{"compound": "VBiMgO5", "space_group": "No. 14", "system": "+2.4% biaxial strain in the (001) plane", "method": "DFT-LDA", "theoretical energy band gap [eV]": 3.0}
{"compound": "Bi-IV", "space_group": "No. 64", "system": "+1% biaxial strain in the (001) plane", "experiment": "unstrained Bi (R-3m): volume = 35.38 Å³/atom (diffraction)", "method": "GGA-PBE", "cell volume per atom [Å³/atom]": 33}
{"compound": "Ti2WHfO8", "space_group": "No. 65", "system": "-3% uniaxial strain along [100]", "method": "GGA-PBEsol", "density of states within about 0.4 eV of the Fermi energy [states/eV per atom]": 0.496, "spin polarization P close to the Fermi level [%]": 22.35, "largest local magnetic moment (spin contribution) [Bohr magnetons]": 0.315}
{"compound": "Hf2Si3C3Sn2", "space_group": "No. 160", "method": "DFT-LDA", "D_calc [g/cm^3]": 7.553, "avg. NN distance rNN [Å]": 2.162, "a-axis lattice constant [Å]": 3.162, "c [Å]": 54.45, "Hf-site bond distance averaged over the first neighbor shell [Å]": 2.729}
{"compound": "Ta3Si4C5Ge2", "space_group": "No. 8", "method": "GGA-PBE", "ΔHf [eV atom⁻¹]": 0.2}
{"compound": "WGeSi", "space_group": "No. 8", "system": "+3% uniaxial strain along [010]", "method": "MACE-MPA-0 (machine-learned potential)", "cell volume per atom [Å³/atom]": 15}
{"compound": "CrHfN", "space_group": "No. 65", "method": "GGA-PBE", "density of states within about 0.2 eV of the Fermi energy [states/eV per atom]": 0.821, "spin polarization P close to the Fermi level [%]": 10.01, "largest local magnetic moment (spin contribution) [Bohr magnetons]": 0.787}
{"compound": "FeSc2LaO6", "space_group": "No. 146", "method": "GGA-PBEsol", "cell volume per atom [Å³/atom]": 12}
{"compound": "ScInSi2O7", "space_group": "No. 5", "method": "GGA-PBEsol", "cell volume per atom [Å³/atom]": 12}
{"compound": "NaNbO3", "space_group": "R3m", "method": "GGA-PBE", "remark": "doubtful: it includes the strain energy of another functional's geometry", "total-energy difference E − E_Pm-3m [meV per atom]": -9.36}
{"compound": "TlV2SrO6", "space_group": "No. 123", "method": "PBE+U", "a-axis lattice constant [Å]": 5.519, "c [Å]": 3.930}
{"compound": "ZrSi4C5", "space_group": "No. 160", "method": "LAK", "remark": "doubtful: it includes the strain energy of another functional's geometry", "ΔHf [eV atom⁻¹]": -0.1}